DFT results

| Formula | Symmetry | lab value | Functional | Remark | Magnetic moment [Bohr magnetons per atom] |
|---|---|---|---|---|---|
| BaFeSO | P2_1/m, monoclinic | - | r2SCAN+rVV10 | - | 0.00 |
| MnCo3Se4 | P-43m | - | PBEsol+SOC | doubtful | 0.49 |
| Lu2CoNi3 | R-3m, rhombohedral | - | PBEsol+SOC | - | 0.12 |
| L12 CoPt3 | - | saturation moment per atom 0.61 μB | v2-sregTM | - | 0.77 |